Calculated properties

| crystal | symmetry | case | method | remark | computed energy gap [eV] | experiment |
|---|---|---|---|---|---|---|
| low quartz (SiO₂) | - | at 3 GPa | GW (G0W0@PBE) | - | 9.24 | SiO2 (hexagonal, P3121) at ambient pressure: band gap 8.9 eV (direct) |
| Hf₄AlSiC₂ | No. 6 | at 20 GPa | LDA | - | 0.00 | - |
| In₄Al₂N₅P | No. 156 | in the unit cell of Ga₄Al₂N₅P | r2SCAN | - | 0.00 | - |
| ordered In₂S₁.₅Se₁.₅ | No. 10 | +3% biaxial strain in (001), no Poisson relaxation | r2SCAN+D3(BJ) | - | 0.52 | - |
| ordered SnS₁.₇₅Se₀.₂₅ | No. 6 | - | r2SCAN+rVV10 | - | 1.10 | - |
| Sn3GeO8 | Cmmm | - | PBEsol | - | 0.52 | - |
| Cs₂HfS₃ | No. 11 | - | HSE06@PBE | - | 2.55 | - |
| Pb2MgS2Se | P-3m1 | - | PBE0 | - | 1.36 | - |
| wurtzite ZnS | - | - | GW (G0W0@PBE) | - | 3.22 | band gap 3.91 eV (2H, 2 K, gap at Gamma) |
| Li₃Mg | No. 225 | - | LDA | - | 0.00 | - |
| La₂FeAlO₆ | No. 87 | (110)-plane biaxial strain: -3% | PBE | doubtful: the cells may be in different spin or electronic states, so their differences needn't come from the stated change | 0.00 | - |
| NaI | Fm-3m | - | PBEsol | - | 3.60 | band gap 5.9 eV |
| AsTaO₄ | No. 65 | - | GW (G0W0@PBE) | - | 1.92 | - |
| Ga4TeSe3 | P3m1 | -2% biaxial strain in the (0001) plane | r2SCAN+D4 | - | 0.85 | - |
| ordered WS₀.₅Se₁.₅ | No. 12 | [010], [100] shear strain component = +4.5% | GFN1-xTB (tight binding) | - | 1.36 | - |
| GaAl₂N₃ | No. 156 | +1% biaxial strain in (0001), no Poisson relaxation | PBE | - | 2.97 | GaAl2N3 (alloy, P63mc): band gap 4.87 eV (film, optical transmittance and reflectance) |
| ordered ZnS₀.₇₅Se₀.₂₅ | No. 156 | ε = +2% along [112̄0], all other strain components zero | HSE06@PBE | - | 2.61 | - |
| KSb₂ | No. 227 | in the unit cell of KBi₂ | r2SCAN | - | 0.00 | - |
| GeSi3 | R3m | +1.2% biaxial strain in the (0001) plane | SCAN | - | 0.73 | - |
| AgPd₂Sn | No. 216 | - | PBE | - | 0.00 | - |
| PbCdSe₂ | No. 187 | - | PBE+D3 | - | 0.00 | - |
| Mg₃SeTe₂ | No. 21 | - | HSE06@PBE | - | 1.93 | - |
| CoFePtNi₉ | No. 99 | - | PBE | - | 0.00 | - |
| Pt₂NCl | No. 115 | - | RPBE | - | 0.00 | - |
| zinc-blende BeSe | - | - | HSE06@PBE | - | 3.44 | band gap 4.2 eV |
| ordered Hf₀.₅Zr₀.₅S₂ | No. 14 | - | PBEsol | - | 0.34 | - |
| CoSb₆S₂ | No. 189 | - | LDA | - | 0.00 | - |
| cubic SrSnO3 | Pm-3m | - | GW (G0W0@PBE) | - | 2.92 | SrSnO3 (Pnma): band gap 4.1 eV |
| TaVO₅ | No. 6 | - | GW (G0W0@PBE) | - | 2.03 | - |
| CdZn₂O₃ | No. 156 | - | HSE06 | - | 1.40 | - |
| ScAlO₃ | No. 8 | in the unit cell of InAlO₃ | mBJ | - | 5.46 | - |
| Hg4SSeTe2 | P3m1 | - | PBE0 | - | 0.42 | - |